First-principles data

At the r2SCAN+U level, VMg4O5 in P6_3/mmc (remark: without scattering by spins) shows a r2SCAN+U BTE mean phonon thermal conductivity at 300 K neglecting phonon-isotope scattering of 28.50 W/mK.
At the r2SCAN meta-GGA level, Ti3Mg2O8 in P-1 (gap: G0W0, wavelength: 589, thickness: 500) shows a computed Kane energy EP of the lowest direct interband transition of 0.10 eV.
At the r2SCAN+U level, MnLi2Si2O6 in Fdd2 shows a degree of cancellation of the positive thermal expansivity contribution by negative-γ phonon modes at T = 300 K (Hubbard-corrected r2SCAN) of 6 % and an average linear thermal expansion coefficient at 300 K from r2SCAN+U in the full quasi-harmonic approximation of 8.2 ×10⁻⁶ K⁻¹.
According to r2SCAN meta-GGA, TbBeGe in P63/mmc has an electrical resistivity at 300 K of 20.4 μΩ-cm.
At the r2SCAN+rVV10 level, the (011) SnBeRb2Te4 surface in Fddd shows a γ_surf of 0.16 J m⁻².
According to r2SCAN meta-GGA, the (112) surface of MgMnSe2 in P-4m2 has a γ_surf of 0.53 J m⁻².
According to r2SCAN meta-GGA, silver vanadium trioxide in R3c has a cell volume per atom of 11.2 A^3/atom. Experiment gives AgVO3 (C2/c) a volume of 14.08 Å³/atom (diffraction).
At the r2SCAN meta-GGA level, NbZrB2S in P3m1 shows a crystal density of 6.34 g cm⁻³, a cohesive energy of the solid of 6.59 eV per atom and a total density of states (TDOS) at EF of 0.356 per eV per atom.
According to r2SCAN meta-GGA, Ta2ZrHfO9 in Pm has a crystal density of 7.08 g cm⁻³, an energy relative to competing phases of 33 meV per atom and a cohesive energy of the solid of 7.49 eV per atom.
According to r2SCAN+rVV10, BaLi2SiSe4 in I-42m has a shear elastic modulus of 21 GPa and a Young's modulus of elasticity of 53 GPa.
At the r2SCAN meta-GGA level, Zn3Au2La in P6/mmm shows a cell volume per atom of 19.2 A^3/atom.
According to r2SCAN+U, nickel(IV) oxide in I4/m has a magnetic moment per atom of 0.00 μ_B/atom.
At the DD-r2SCANH level, LiAlSi2C3 in Cmc21 shows a computed electronic band gap of 3.52 eV.
At the r2SCAN meta-GGA level, Sr2LiGe6 in Amm2 shows a principal plasma energy ratio ħω_p,mid/ħω_p,max of 0.95, a flat-surface solar absorptance of 35 %, a T_vis (daylight, 10 nm thick film) of 39 %, a −Re(ε)/Im(ε) at a wavelength of 633 nm of 0.37, a 633 nm reflectivity of 65 % and a polarised reflectance contrast ΔR at 633 nm of 38 points.
At the HSE06 hybrid DFT level, AgAl3Sb2Te2 in Pmc21 shows a computed minimum direct band gap of 1.68 eV.
According to anisotropic Eliashberg theory in r2SCAN, Nd2Zn6Ge3 in P-62m has a Tc (anisotropic Eliashberg, r2SCAN) of 0.0 K.